Calculated properties

Ca2 Ga6 La1 (P6/mmm, no. 191) / PBEsol (remark: without LO-TO splitting) / ω<sub>max</sub>(Γ): 253 1/cm
Eu1 K1 Na1 Nb1 O5(100) surface (P4/nmm, no. 129), slab thickness = 5.6 Å / r²SCAN (remark: doubtful: it includes the strain energy of another functional's geometry) / γ<sub>surf</sub>: 0.85 J/m^2
NiAs-type BaO(11-20) surface (P6<sub>3</sub>/mmc, no. 194), slab thickness = 11.2 Å / HSE06 / ionization potential (IP): 2.68 eV [experimental value: BaO (Fm-3m): ionisation energy = 5 eV (photoemission threshold)]
As1 La1 Pt1 (P6<sub>3</sub>/mmc, no. 194), aluminum at the platinum position (Al<sub>Pt</sub>), 1/8 substitution / MS-PBEl / electronic density of states near the Fermi level (within about 0.4 eV): 0.486 states/eV per atom
Hf5 Mn1 Sb2(101) surface (I4/mcm, no. 140), slab thickness = 9.8 Å / SevenNet-l3i5 (machine-learned potential) / γ<sub>surf</sub>: 1.15 J/m^2
Ba1 F8 Sn2 V1 (P-1, no. 2) / HSE06 / highest spin moment of any atom: 2.432 μ_B
Mg3Zn5S5Se3 (Pm), Cl substituting for Se (site 3 of 3), 1 in 6 / MACE-MPA-0 (machine-learned potential) / energy of substitution: -0.21 eV
MgYSc2Cu4 (R-3m), neutral Sc vacancy, 32-atom cell, from the pure elements / optPBE-vdW (remark: doubtful: it includes the strain energy of another functional's geometry) / E<sub>f</sub>: 1.66 eV
Al4 Co2 Ir1(0001) surface (R-3m, no. 166), slab thickness = 6.5 Å / TM / electronic density of states near the Fermi level (within about 0.2 eV): 0.653 states/eV per atom
MoWS3 (Pm) / SOGGA11 / electronic density of states near the Fermi level (within about 0.4 eV): 0.384 states/eV per atom / ΔE<sub>mix</sub> vs. P21/m Mo<sub>2</sub>S<sub>3</sub> and P21/m W<sub>2</sub>S<sub>3</sub>: -6.308 meV per atom
Hf2S3 (C2/m), (010) surface, 15.9 Å film / HSE06 (remark: doubtful: it includes the strain energy of another functional's geometry) / γ<sub>surf</sub>: 0.70 J/m^2
Hf2 O8 Ti1 W1(100) surface (Imm2, no. 44), slab thickness = 10.0 Å / r²SCAN (remark: doubtful) / near-E<sub>F</sub> spin polarization: 100 % / highest spin moment of any atom: 0.886 μ_B
hP12-WB<sub>2</sub> (P6<sub>3</sub>/mmc, no. 194), manganese at the tungsten position (Mn<sub>W</sub>), 1/16 substitution / PET-OMat-S (machine-learned potential) / energy of substitution: 0.14 eV
Ca3 La4(101) surface (I4/mmm, no. 139), slab thickness = 11.1 Å / r2SCAN+D3(BJ)+SOC (remark: doubtful: it includes the strain energy of another functional's geometry) / γ<sub>surf</sub>: 0.81 J/m^2
Ag1 Ni1 Zn4(100) surface (C2/m, no. 12), slab thickness = 4.3 Å / r2SCAN+rVV10 / electronic density of states near the Fermi level (within about 0.2 eV): 0.516 states/eV per atom
Ag3 Au4 Bi1 (Pmma, no. 51), neutral vacancy on the silver sublattice (V<sub>Ag</sub>) (site 3 of 3), 32-site supercell / r2SCAN+SOC (remark: doubtful) / electronic density of states near the Fermi level (within about 0.4 eV): 0.281 states/eV per atom
Fr2 Te3 Zn2(010) surface (C2/m, no. 12), slab thickness = 4.5 Å / r2SCAN+D3(BJ) (remark: doubtful: the cells may differ in a second way, such as a distortion that only some of them made, so their differences needn't come from the stated change) / ionization potential (IP): 4.46 eV
Al1 Ir1 Rh1 Zn1(110) surface (F-43m, no. 216), slab thickness = 6.3 Å / PBEsol / γ<sub>surf</sub>: 2.27 J/m^2
In2 O5 Sn1(001) surface (Cmcm, no. 63), slab thickness = 10.5 Å / MACE-MPA-0+D3(BJ) (machine-learned potential) / γ<sub>surf</sub>: 1.23 J/m^2
Ge1 La3 N1(100) surface (P4/mbm, no. 127), slab thickness = 10.5 Å / HSE06 / work function Φ: 2.03 eV
Co2 Si2 Zr1 (I4/mmm, no. 139), lead at the silicon position (Pb<sub>Si</sub>), 1/10 substitution / LDA / electronic density of states near the Fermi level (within about 0.4 eV): 0.658 states/eV per atom
Ca4 Ir1 O6 (R-3c, no. 167) / rev-vdW-DF2 / highest spin moment of any atom: 0.573 μ_B [experimental value: ordered moment = 0.42 μB (for Ir, 4 K, neutron powder diffraction)]
Hf4 N5 Nb1(001) surface (I4/m, no. 87), slab thickness = 6.7 Å / PBEsol / γ<sub>surf</sub>: 1.66 J/m^2
Dy1 Ga4 Ti2 (I4/mmm, no. 139) / PBEsol / heat of formation: -0.57 eV atom⁻¹